Computed values

Calculations on tetragonal Hf6TcH (space group I-4m2, no. 119) with r²SCAN yield a formation energy per atom of -0.2 eV per atom.

Calculations on hexagonal Cs3ZnAsO (space group P6_3mc, no. 186) with r²SCAN yield a formation energy per atom of -0.9 eV per atom.

Calculations on trigonal LaSiI (space group P-3m1, no. 164) with r2SCAN+rVV10 yield a formation energy per atom of -1.3 eV per atom.

With r2SCAN+rVV10, we obtain for RbNaZnTe2 (space group C2/c) a formation energy per atom of -0.9 eV per atom.

With r2SCAN+D4, we obtain for orthorhombic HBO2 (space group Cmc2_1, no. 36) a formation energy per atom of -1.9 eV per atom. As measured, HBO2 (orthorhombic, HBO2-III, Pnma) has a formation enthalpy of -789 kJ/mol, or -2.04 eV/atom (298.15 K).

Calculations on tetragonal ScCoNiSi2 (space group I-4m2, no. 119) with GGA-PBEsol yield a formation energy per atom of -0.8 eV per atom.

With GGA-PBEsol, we obtain for cubic PtGaSi (space group F-43m, no. 216) a formation energy per atom of -0.6 eV per atom.

Calculations on cubic KLi2YF6 (space group Fm-3m, no. 225) with HSE yield a formation energy per atom of -3.3 eV per atom.

Calculations on cubic SrMgRhH6 (space group F-43m, no. 216) with r²SCAN yield a formation energy per atom of -0.4 eV per atom.

With r²SCAN, we obtain for CH6B6As (space group P-3m1) a formation energy per atom of -0.2 eV per atom.

Calculations on cubic Na7TaAs4 (space group P-43m, no. 215) with r2SCAN+rVV10 yield a formation energy per atom of -0.6 eV per atom.

With r2SCAN+rVV10, we obtain for cubic LiAsF6 (space group Fm-3m, no. 225) a formation energy per atom of -2.6 eV per atom.

Calculations on cubic NiGaSi (space group F-43m, no. 216) with GGA-PBE yield a formation energy per atom of -0.3 eV per atom.

Calculations on trigonal BCN (space group P3m1, no. 156) with r²SCAN yield a formation energy per atom of -0.8 eV per atom.

Calculations on rhombohedral BiGeI (space group R-3m, no. 166) with rev-vdW-DF2 yield a formation energy per atom of 0.0 eV per atom.

Calculations on rhombohedral CaMgS2 (space group R-3m, no. 166) (no spin) with r²SCAN yield a formation energy per atom of -2.0 eV per atom.

Calculations on orthorhombic Sr3In4Pb (space group Cmcm, no. 63) with r2SCAN+rVV10 yield a formation energy per atom of -0.6 eV per atom.

With r²SCAN, we obtain for hexagonal SrO (space group P6_3/mmc, no. 194) a formation energy per atom of -2.9 eV per atom. Experiment gives SrO (Fm-3m) a formation enthalpy of -592 kJ/mol (298 K, Kubaschewski thermochemical tables).

With r²SCAN, we obtain for tetragonal CsHS (space group P4/nmm, no. 129) a formation energy per atom of -0.9 eV per atom. As measured, CsHS (Pm-3m) has a formation enthalpy of -263.2 kJ/mol.

Calculations on Hf3Zr3ReBi2 (space group P-62m) with r²SCAN yield a formation energy per atom of -0.3 eV per atom.

Calculations on tetragonal MgZnP2 (space group P4/mmm, no. 123) with GGA-PBEsol yield a formation energy per atom of 0.0 eV per atom.

Calculations on NaPS3 (space group Pm) with r2SCAN+rVV10 yield a formation energy per atom of -0.6 eV per atom.

Calculations on Pd3PtAl3Si (space group R3) with r²SCAN yield a formation energy per atom of -0.9 eV per atom.

With r²SCAN, we obtain for cubic Li2MgTl (space group F-43m, no. 216) a formation energy per atom of -0.2 eV per atom.

With HSE, we obtain for rhombohedral K3Ag3As2 (space group R-3m, no. 166) a formation energy per atom of -0.4 eV per atom.

With r2SCAN+rVV10, we obtain for antiperovskite La3SnC a formation energy per atom of -0.6 eV per atom.

With r²SCAN, we obtain for monoclinic Hg2MoTe2O8 (space group C2/c, no. 15) a formation energy per atom of -1.2 eV per atom.

With r²SCAN, we obtain for tetragonal Sr2CoScPO3 (space group P4/nmm, no. 129) a formation energy per atom of -2.6 eV per atom.

With r²SCAN, we obtain for Zr3TiPb2N2 (space group P3m1) a formation energy per atom of -1.1 eV per atom.

Calculations on La2SeF4 (space group R-3m) with r²SCAN yield a formation energy per atom of -4.0 eV per atom.

Calculations on NaLa5Ti5O18 (space group R3) with r²SCAN yield a formation energy per atom of -3.5 eV per atom.

Calculations on LuMoC2 (space group P63/mmc) with r²SCAN yield a formation energy per atom of -0.4 eV per atom.